First-principles data

[HSE06+D3] orthorhombic SO2Cl2 (space group No. 43), at 2 gigapascals: lattice constant a = 9.923 Å, cell length b = 14.43 Å, cell length c = 5.349 Å, D_calc = 2.340 g/cm3, mean distance to the closest neighbouring atom = 1.633 Å, shortest O–X distance (X in the first shell) = 1.407 Å
[r2SCAN] orthorhombic V3C (space group No. 63): lattice constant a = 2.983 Å, cell length b = 8.483 Å, cell length c = 6.807 Å, D_calc = 6.357 g/cm3, mean distance to the closest neighbouring atom = 2.185 Å
[r2SCAN] hexagonal Hf3C2Sb (space group No. 194), biaxial ε∥ = -1.5%, (0001) plane: lattice constant a = 3.311 Å, cell length c = 19.33 Å, D_calc = 12.33 g/cm3, mean distance to the closest neighbouring atom = 2.380 Å, shortest Hf–X distance (X in the first shell) = 2.234 Å, distance from hafnium to the furthest atom in its first coordination sphere = 2.353 Å
[r2SCAN] ilmenite-type ZnSnO3, -0.5% strain applied along the [0001] axis: lattice constant a = 5.316 Å, cell length c = 14.01 Å, D_calc = 6.746 g/cm3, mean distance to the closest neighbouring atom = 2.033 Å, shortest Zn–X distance (X in the first shell) = 2.031 Å, distance from zinc to the furthest atom in its first coordination sphere = 2.291 Å; vs experiment: unstrained ZnSnO3 (R-3): a = 5.284, c = 14.091 Å (powder, X-ray diffraction)
[rVV10] triclinic C6H14N2Te10 (space group No. 2), -0.8% strain applied along the [100] axis: lattice constant a = 5.958 Å, cell length b = 9.308 Å, cell length c = 11.34 Å, D_calc = 4.047 g/cm3, mean distance to the closest neighbouring atom = 1.529 Å, shortest H–X distance (X in the first shell) = 1.101 Å
[HSE06] rhombohedral In4Ga3P3As4 (space group No. 160): lattice constant a = 4.129 Å, cell length c = 71.03 Å, D_calc = 5.041 g/cm3, mean distance to the closest neighbouring atom = 2.489 Å, shortest As–X distance (X in the first shell) = 2.460 Å, distance from arsenic to the furthest atom in its first coordination sphere = 2.645 Å
[r2SCAN] Cu2CdGeSe2Te2 (space group Fmm2), -2.4% uniaxial strain along [100]: lattice constant a = 8.246 Å, cell length b = 8.492 Å, cell length c = 11.70 Å, D_calc = 5.879 g/cm3, mean distance to the closest neighbouring atom = 2.492 Å, shortest Te–X distance (X in the first shell) = 2.549 Å
[rev-vdW-DF2] 2H-VS2: lattice constant a = 3.158 Å, cell length c = 11.84 Å, D_calc = 3.737 g/cm3, mean distance to the closest neighbouring atom = 2.350 Å, shortest S–X distance (X in the first shell) = 2.350 Å, distance from sulfur to the furthest atom in its first coordination sphere = 2.350 Å
[r2SCAN] monoclinic B5N3As2 (space group No. 8), biaxial ε∥ = -2%, (001) plane: lattice constant a = 9.363 Å, cell length b = 2.849 Å, cell length c = 7.169 Å, D_calc = 4.855 g/cm3, mean distance to the closest neighbouring atom = 1.662 Å, shortest As–X distance (X in the first shell) = 1.936 Å
[r2SCAN] tetragonal Ti2NiZn5 (space group No. 139), biaxial ε∥ = -0.5%, (110) plane: lattice constant a = 3.877 Å, cell length c = 14.71 Å, D_calc = 7.230 g/cm3, mean distance to the closest neighbouring atom = 2.606 Å, shortest Zn–X distance (X in the first shell) = 2.572 Å, distance from zinc to the furthest atom in its first coordination sphere = 2.848 Å
[r2SCAN+D3(BJ)] orthorhombic CBr4N2S3 (space group No. 33), at 1 gigapascals: lattice constant a = 7.428 Å, cell length b = 12.26 Å, cell length c = 9.761 Å, D_calc = 3.405 g/cm3, mean distance to the closest neighbouring atom = 1.889 Å, shortest Br–X distance (X in the first shell) = 2.216 Å
[HSE06] tetragonal CdPb4Se5 (space group No. 139): lattice constant a = 4.333 Å, cell length c = 30.24 Å, D_calc = 7.815 g/cm3, mean distance to the closest neighbouring atom = 2.878 Å
[r2SCAN] orthorhombic Cu5AuSn2 (space group No. 38), biaxial ε∥ = -2.25%, (001) plane: lattice constant a = 4.194 Å, cell length b = 5.593 Å, cell length c = 10.14 Å, D_calc = 10.50 g/cm3, mean distance to the closest neighbouring atom = 2.619 Å, shortest Sn–X distance (X in the first shell) = 2.708 Å
[r2SCAN] Y3SiN (space group Cmcm), +0.5% biaxial strain in the (001) plane: lattice constant a = 3.736 Å, cell length b = 12.25 Å, cell length c = 9.241 Å, D_calc = 4.850 g/cm3, mean distance to the closest neighbouring atom = 2.549 Å, shortest Y–X distance (X in the first shell) = 2.420 Å
[HSE06] hexagonal RbZnP (space group No. 187): lattice constant a = 4.108 Å, cell length c = 5.460 Å, D_calc = 3.784 g/cm3, mean distance to the closest neighbouring atom = 2.787 Å
[PBEsol] orthorhombic Y2Ir2Co (space group No. 71): lattice constant a = 4.096 Å, cell length b = 5.464 Å, cell length c = 8.369 Å, D_calc = 11.02 g/cm3, mean distance to the closest neighbouring atom = 2.635 Å, shortest Y–X distance (X in the first shell) = 2.871 Å
[r2SCAN] monoclinic Ca2La2Pd2CuAg (space group No. 8), at 0.5 gigapascals: lattice constant a = 8.055 Å, cell length b = 8.888 Å, cell length c = 5.957 Å, D_calc = 6.142 g/cm3, mean distance to the closest neighbouring atom = 2.903 Å, shortest Ca–X distance (X in the first shell) = 3.055 Å
[r2SCAN] trigonal In3N2Sb (space group No. 157): lattice constant a = 6.752 Å, cell length c = 6.376 Å, D_calc = 6.521 g/cm3, mean distance to the closest neighbouring atom = 2.286 Å, shortest N–X distance (X in the first shell) = 2.140 Å, distance from nitrogen to the furthest atom in its first coordination sphere = 2.340 Å
[r2SCAN] orthorhombic NbSn2 (space group No. 70), biaxial ε∥ = +0.8%, (001) plane: lattice constant a = 5.735 Å, cell length b = 9.968 Å, cell length c = 19.10 Å, D_calc = 8.037 g/cm3, mean distance to the closest neighbouring atom = 2.903 Å, shortest Sn–X distance (X in the first shell) = 2.868 Å; vs experiment: NbSn2 (Fddd): a = 5.626, b = 9.874, c = 19.116 Å (diffraction, on the paper's own axes); unstrained NbSn2 (Fddd): density 8.08 g/cm³
[r2SCAN+D3(BJ)] Nb2W2S7Se (space group P3m1): lattice constant a = 3.260 Å, cell length c = 24.71 Å, D_calc = 6.256 g/cm3, mean distance to the closest neighbouring atom = 2.447 Å
[r2SCAN] tetragonal BaMgCu (space group No. 129), biaxial ε∥ = +2%, (001) plane: lattice constant a = 4.441 Å, cell length c = 9.231 Å, D_calc = 4.107 g/cm3, mean distance to the closest neighbouring atom = 2.970 Å, shortest Mg–X distance (X in the first shell) = 2.745 Å, distance from magnesium to the furthest atom in its first coordination sphere = 3.140 Å
[r2SCAN+D3(BJ)] monoclinic Mo3VS2Se6 (space group No. 6), biaxial ε∥ = +1.2%, (001) plane: lattice constant a = 5.738 Å, cell length b = 3.308 Å, cell length c = 12.61 Å, D_calc = 6.081 g/cm3, mean distance to the closest neighbouring atom = 2.473 Å, shortest V–X distance (X in the first shell) = 2.469 Å
[r2SCAN] rhombohedral Zr2GaB (space group No. 166): lattice constant a = 3.471 Å, cell length c = 20.37 Å, D_calc = 6.164 g/cm3, mean distance to the closest neighbouring atom = 2.524 Å
[r2SCAN+D3(BJ)] triclinic Pb4H6Cl10Si4 (space group No. 2): lattice constant a = 6.800 Å, cell length b = 9.557 Å, cell length c = 9.793 Å, D_calc = 3.511 g/cm3, mean distance to the closest neighbouring atom = 1.935 Å, shortest Pb–X distance (X in the first shell) = 1.764 Å
[r2SCAN+D3(BJ)] triclinic C14H22Cl2Cu2N4O2 (space group No. 2), at 6 gigapascals: lattice constant a = 3.592 Å, cell length b = 7.984 Å, cell length c = 12.33 Å, D_calc = 2.288 g/cm3, mean distance to the closest neighbouring atom = 1.225 Å, shortest N–X distance (X in the first shell) = 1.337 Å
[r2SCAN] monoclinic Ga5AlN2As4 (space group No. 8), -1.5% strain applied along the [001] axis: lattice constant a = 16.09 Å, cell length b = 3.744 Å, cell length c = 7.464 Å, D_calc = 5.335 g/cm3, mean distance to the closest neighbouring atom = 2.158 Å, shortest As–X distance (X in the first shell) = 2.362 Å
[r2SCAN] orthorhombic TiRu3Al5 (space group No. 44), at 5 gigapascals: lattice constant a = 4.146 Å, cell length b = 12.09 Å, cell length c = 5.803 Å, D_calc = 5.550 g/cm3, mean distance to the closest neighbouring atom = 2.484 Å, shortest Ti–X distance (X in the first shell) = 2.460 Å
[r2SCAN] α-NiS (space group P63/mmc), -0.75% biaxial strain in the (0001) plane: lattice constant a = 3.387 Å, cell length c = 5.251 Å, D_calc = 5.777 g/cm3, mean distance to the closest neighbouring atom = 2.355 Å, shortest Ni–X distance (X in the first shell) = 2.355 Å, distance from nickel to the furthest atom in its first coordination sphere = 2.626 Å; vs experiment: unstrained NiS (NiAs type, P63/mmc): a = 3.439, c = 5.348 Å, density 5.5 g/cm³
[HSE06] In4Al2P5As (space group P3m1), +0.8% biaxial strain in the (0001) plane: lattice constant a = 4.122 Å, cell length c = 20.02 Å, D_calc = 4.189 g/cm3, mean distance to the closest neighbouring atom = 2.482 Å, shortest In–X distance (X in the first shell) = 2.537 Å, distance from indium to the furthest atom in its first coordination sphere = 2.579 Å
[PBEsol] monoclinic Ba3Li3CdAu4 (space group No. 8) (remark: doubtful): lattice constant a = 17.16 Å
[r2SCAN] rhombohedral InF3 (space group No. 167) (remark: doubtful: the pseudopotential, basis or grid may have caused an error): lattice constant a = 5.246 Å, cell length c = 14.71 Å, D_calc = 4.885 g/cm3; vs experiment: a = 5.419, c = 14.43 Å (VF3 type), density 4.39 g/cm³ (hexagonal, 298 K)
[r2SCAN+D3(BJ)] rhombohedral Ag2S3 (space group No. 166): lattice constant a = 3.664 Å, cell length c = 22.61 Å, D_calc = 5.911 g/cm3, mean distance to the closest neighbouring atom = 2.554 Å, shortest Ag–X distance (X in the first shell) = 2.538 Å, distance from silver to the furthest atom in its first coordination sphere = 2.616 Å